| compound | space group | case | functional | remark | result | expt. |
|---|---|---|---|---|---|---|
| BaSrZrTiO6 | Pmmm | -2.4% uniaxial strain along [010] | rigid-ion Morse (force field) | - | volume 13.3 Å³ per atom | - |
| tetragonal strontium hafnium tin oxide (Sr3HfSnO7) | I4mm | - | CHGNet 0.3.0 (machine-learned potential) | - | volume 14.9 Å³ per atom | - |
| trigonal titanium molybdenum carbide (TiMoC) | P3m1 | +2.4% (10-10) biaxial strain, out-of-plane dimension fixed | DFT-PBE | - | ⟨dNN⟩ 2.125 Å; shortest C nearest-neighbour distance 2.121 Å; maximum first-shell bond length around carbon 2.150 Å | - |
| cubic ordered Sn0.375Si0.125Ge0.5 | P-43m | +2.4% (001) biaxial strain, out-of-plane dimension fixed | DFT-PBEsol | - | ⟨dNN⟩ 2.559 Å; shortest Si nearest-neighbour distance 2.491 Å; maximum first-shell bond length around silicon 2.491 Å | - |
| orthorhombic ordered Sc0.875Al0.125N | Fmm2 | - | DFT (LDA) | doubtful: it includes the strain energy of another functional's geometry | enthalpy of formation -2.13 eV atom⁻¹ | - |
| epsilon-InSe | - | - | HSE06@PBE | - | calculated direct gap Eg,dir 0.892 eV | band gap 1.31 eV (4 K, near-band-edge photoluminescence peak) |
| BiSbSe2I2 | Pmn21 | -2.25% biaxial strain in the (010) plane, other dimensions held | PBE+D3(BJ) | - | E(ε) − E(0) 6.510 meV per atom; average in-plane normal stress (+ tensile, − compressive) -1.578 GPa | - |
| rhombohedral indium aluminum gallium oxide (InAl2GaO6) | R3 | biaxially strained by +2% in the (0001) plane | DFT-PBE | - | lowest q = 0 optical phonon frequency ν_opt (minus sign if imaginary) 147.9 cm-1; average high-frequency dielectric constant 4.135; static refractive index n(0) averaged over directions 2.034; signed birefringence (nε − nω) -0.063 | - |